Br₂Cl₃Cs₂IPb₂ in Pmm2 by DFT (PBEsol) → ΔEf -1.4 eV per atom
WTiMo2Te8 in Pm by PET-OMat-S (machine-learned potential) (remark: doubtful: it includes the strain energy of another functional's geometry) → ΔEf -0.3 eV per atom
AuCuPdSn₂ in P3m1 by r2SCAN meta-GGA → ΔEf -0.2 eV per atom
Ag₃ClF₂ in I4/mmm by DFT (PBE) → ΔEf -0.9 eV per atom
InNi₂Sb in Pmn2₁ by DFT (PBE) → ΔEf -0.2 eV per atom
SrCaRu2O6 in I-42m by DFT (PBE) (remark: doubtful: it includes the strain energy of another functional's geometry) → ΔEf -1.8 eV per atom
CdSSeTe₂Zn₃ in Cm by PBE+D3(BJ) → ΔEf -0.5 eV per atom
Cu2SnS3 in Cc by DFT (PBEsol) → ΔEf -0.4 eV per atom; vs observed: formation enthalpy -0.456 eV per atom (from its formation enthalpy from sulphides)
Ge₂Si₆Ta₃Ti in C2 by DFT (PBEsol) (remark: doubtful: it includes the strain energy of another functional's geometry) → ΔEf -0.5 eV per atom
Se₅Te₃Ti₂Zr₂, sheet by DFT (PBEsol) → ΔEf -1.0 eV per atom
AlAs₂Ga₃P₂ in Pm by DFT (PBEsol) → ΔEf -0.4 eV per atom
AgNaSc₂SeTe₃ in P4/mmm by DFT-LDA → ΔEf -1.0 eV per atom
Bi₃SbTe₆ in Cm by r2SCAN meta-GGA (remark: doubtful: it includes the strain energy of another functional's geometry) → ΔEf -0.2 eV per atom
Li₄O₃S in P3m1 by MACE-MPA-0 (machine-learned potential) → ΔEf -1.3 eV per atom
Bi₂SSb₂SeTe₄, sheet by DFT (PBE) → ΔEf -0.2 eV per atom
BaHfO₆SrTi in Pmmm by r2SCAN meta-GGA → ΔEf -3.5 eV per atom
AgClCu₂S₃Te in Cm by rSCAN (remark: doubtful: it includes the strain energy of another functional's geometry) → ΔEf -0.3 eV per atom
AsIn₂Sb in Pmn2₁ by PET-OMat-S (machine-learned potential) → ΔEf -0.2 eV per atom
alpha-ZnP2 in P43212 by DFT (PBE) (remark: doubtful: it includes the strain energy of another functional's geometry) → ΔEf -0.3 eV per atom; vs observed: formation enthalpy -101.7 kJ/mol (tetragonal, 298 K)
PtSe in P42/m by DFT (PBEsol) → ΔEf -0.3 eV per atom
Se₄TiZr in Cmmm by MACE-MPA-0 (machine-learned potential) → ΔEf -1.1 eV per atom
Ag₂PdSn in P2₁/m by SevenNet-l3i5 (machine-learned potential) → ΔEf -0.2 eV per atom
BaO₆SnSrTi in Pmmm by DFT (PBEsol) → ΔEf -2.8 eV per atom
O₄SiSn in Cmmm by DFT-LDA (remark: doubtful: it includes the strain energy of another functional's geometry) → ΔEf -2.3 eV per atom